Task: estimate the PBEsol result for Ru3Co (Immm).
Answer: V/N 13 Å³ per atom

Q: What does PET-MAD-S 1.6+D3(BJ) (machine-learned potential) give for ordered W0.5Mo0.5Se2 (P-6m2)?
A: The V/N is 21 Å³ per atom.

Q: What does PBE give for SnGe4Si (P3m1) (-0.75% biaxial strain in the (11-20) plane)?
A: The V/N is 25 Å³ per atom.

In experiments on NiTa2 (I4/mcm), the volume is 15.69 Å³/atom (diffraction).
Q: What does PBEsol give for NiTa2 (Fm-3m)?
A: The V/N is 17 Å³ per atom.

When SrTiO3 (Pm-3m) at ambient pressure is measured, the volume is 11.91 Å³/atom (diffraction).
Task: estimate the rigid-ion Morse (force field) result for SrTiO3 (Amm2) (at 3 GPa).
Answer: V/N 12 Å³ per atom

Task: estimate the PBE result for Sr2RuSnO6 (I4/m) (+0.8% uniaxial strain along [001]).
Answer: V/N 13 Å³ per atom

Q: What does PBE give for In3Ga2N3As2 (Imm2)?
A: The V/N is 19 Å³ per atom.

In experiments on TiNi (P21/m) at ambient pressure, the volume is 13.73 Å³/atom (diffraction).
Task: estimate the LDA result for B2 TiNi (Pm-3m) (at 9 GPa).
Answer: V/N 12 Å³ per atom